| compound | space group | case | theory | result | measured |
|---|---|---|---|---|---|
| MoPt3 | Pmmm | - | r2SCAN | bulk modulus 286 GPa | - |
| Ta3HfO8 | #139 | - | PBEsol | volume 10.3 Å³/atom | - |
| Fe6IrGa | #166 | - | r2SCAN+rVV10 | net moment 2.17 μB/atom | - |
| CoNi2Ge4 | #12 | in the CoPt2Ge4 lattice | optPBE-vdW | density of states within about 0.2 eV of the Fermi level 0.488 states/eV per atom | - |
| monoclinic benzene (C6H6) | P21/c | -3% biaxial strain in the (001) plane | mTASK | computed smallest direct gap 5.856 eV | - |
| Pb2Hg2SeTe3 | #8 | - | r2SCAN | mean distance from the Pb site to its 4 nearest neighbours 3.167 Å | - |
| GaNbO4 (gallium niobate) | #12 | biaxially strained by +1.5% in the (001) plane | MACE-MPA-0 (machine-learned potential) | volume 13.3 Å³/atom | unstrained GaNbO4 (C2): volume 12.59 Å³/atom (diffraction) |
| Ta2TiCo9 | #160 | - | MACE-MPA-0 (machine-learned potential) | bulk modulus 220 GPa | - |
| GaInB6N8 | Pmm2 | at 1 GPa | r2SCAN+rVV10 | volume 10.1 Å³/atom | - |
| SnGe2C3Si2 | #1 | biaxially strained by +2.4% in the (001) plane | r2SCAN | volume 14.7 Å³/atom | - |
| In3Al2P4Sb | R3m | - | r2SCAN+D3(BJ) | computed band gap 0.77 eV | - |
| Ge3Cl8 | F-43c | - | GW (G0W0@PBE) | computed band gap 5.95 eV | - |
| ZrTaMo4 | #65 | [010], [001] shear strain component = +3.6% | EAM (force field) | energy relative to the unstrained cell 6.698 meV/atom; shear stress 3.578 GPa | - |
| LaCuPb | #186 | - | PET-OMat-S (machine-learned potential) | volume 25.5 Å³/atom | - |
| MgIn2Se2Te2 | #5 | biaxially strained by -3.6% in the (001) plane | LDA | mean electron mass 0.12 m_e | - |
| SrPd2CdAl | #119 | - | PET-OMat-S (machine-learned potential) | shear modulus (Hill average) 15.38 GPa; Young's modulus (Hill average) 42.84 GPa; elastic constant C11 78.38 GPa; elastic constant C12 53.74 GPa; elastic constant C13 62.33 GPa; elastic constant C33 94.19 GPa | - |